| compound | symmetry | system | theory | remark | result | observed |
|---|---|---|---|---|---|---|
| Ti2Ni | I4/mcm | neutral Ni-on-Ti antisite, 24-atom cell | r2SCAN | - | average outward displacement of the defect's nearest neighbors -0.033 Å; displacement d_max of the most displaced host atom 0.204 Å | - |
| monoclinic potassium silver fluoride KAgF₅ | C2/m | - | r2SCAN+D3(BJ) | - | N(E) within ~0.2 eV of E_F 0.071 states/eV per atom | - |
| wolframite-type GaTaO4 | P2/c | (010) surface, 5.6 Å film | PBEsol | doubtful: the cells may differ in a second way, such as a distortion that only some of them made, so their differences needn't come from the stated change | electron affinity χ 3.86 eV | - |
| MgCuP | P4/nmm | - | HSE06 | - | theoretical largest eigenvalue gap in the neighborhood of the Fermi level 0.684 eV; theoretical ε(lowest unoccupied) − ε(highest occupied) 0.684 eV | - |
| rhombohedral PtSSe | R3̄m | - | optB88-vdW | - | theoretical ε(lowest unoccupied) − ε(highest occupied) 0.179 eV | - |
| LaPd2Al4Si | P4/nmm | neutral Si vacancy, 32-atom cell, from the pure elements | r2SCAN | - | energy of formation 2.37 eV | - |
| monoclinic titanium tin platinum sulfide TiSnPt₂S₈ | P2/m | Sn_S⁰ center (site 4 of 4), 24-atom host supercell | PBE0 | - | theoretical ε(lowest unoccupied) − ε(highest occupied) 0.000 eV | - |
| orthorhombic intermetallic Ca₄Cu₃Al | Pmm2 | Li_Cu center (site 1 of 3), substitution level 1/12 | rev-vdW-DF2 | doubtful: it includes the strain energy of another functional's geometry | substitution energy E_sub 0.49 eV | - |
| orthorhombic palladium gallium germanide Pd₈Ga₂Ge | Immm | - | PBEsol | - | V/N 14.7 Å^3/atom | - |
| hexagonal TaMo₃Se₆Te₂ | P6̄m2 | Bi_Mo center (site 1 of 2), substitution level 1/12 | HSE06+D3(BJ) | doubtful: the cells may differ in a second way, such as a distortion that only some of them made, so their differences needn't come from the stated change | N(E) within ~0.4 eV of E_F 0.295 states/eV per atom | - |
| cubic yttrium carbide Y₂C | Fd3̄m | - | MACE-MPA-0 (machine-learned potential) | - | V/N 22.9 Å^3/atom | Y2C (R-3m): volume 22.71 Å³/atom (diffraction) |
| tetragonal rubidium chromium chloride Rb₂CrCl₄ (100) surface | I4/mmm | slab thickness = 5.0 Å | r2SCAN | - | ionization potential 4.28 eV | - |
| tetragonal Fe₂B | - | Ag_Fe center, substitution level 1/16 | HISS | - | N(E) within ~0.4 eV of E_F 0.243 states/eV per atom; spin polarisation in the vicinity of the Fermi level -2.22 %; total spin magnetic moment of the cell 39.29 μ_B; largest atomic spin magnetic moment 3.001 μ_B | - |
| monoclinic intermetallic V₄W₅ (010) surface | C2/m | slab thickness = 8.6 Å | optB88-vdW | - | electron work function 4.97 eV | - |
| tetragonal intermetallic Sc₂RhZn (110) surface | P4/mmm | slab thickness = 9.1 Å | r2SCAN | - | electron work function 3.76 eV | - |
| lithium chromium bromide LiCrBr₄ | - | v_Cr⁰ center in a sheet, 36-atom host supercell | r2SCAN | - | electron affinity χ 6.94 eV | - |
| tetragonal sodium gallium selenide NaGaSe₂ | I4̄2d | - | evGW0@r2SCAN | - | theoretical band gap 3.47 eV | - |
| intermetallic Ni₂Sn₃ | - | (0001) thin film, thickness of about 12 Å, with substitution of the outermost Sn by Ge | HSE06 | - | electron work function 4.57 eV | - |
| antiperovskite Ti₃InN | - | Zr_Ti center, dopant: Zr, 16.7% | r2SCAN | doubtful: the cells may differ in a second way, such as a distortion that only some of them made, so their differences needn't come from the stated change | average of the 2 shortest interatomic distances from the doping site 2.313 Å | - |
| Sc5O2 | C2/c | - | HSE06 | - | formation energy -1.70 eV per atom | - |
| SrPt2SnAs | P21/m | (010) surface, 8.9 Å film | LDA | - | electron work function 3.99 eV | - |
| tetragonal intermetallic YZn₂Al₂ | I4/mmm | Y_Al⁰ center, 25-atom host supercell | LDA | - | N(E) within ~0.4 eV of E_F 0.376 states/eV per atom | - |
| tetragonal intermetallic TiNi₅Cu₂ (100) surface | I4/mmm | slab thickness = 5.4 Å | MACE-MPA-0 (machine-learned potential) | - | surface energy per unit area 2.03 J/m2 | - |
| rhombohedral platinum nickel fluoride PtNiF₂ (112̄0) surface | R3̄m | slab thickness = 4.2 Å | HSE06 | - | net magnetization 0.57 μB per atom | - |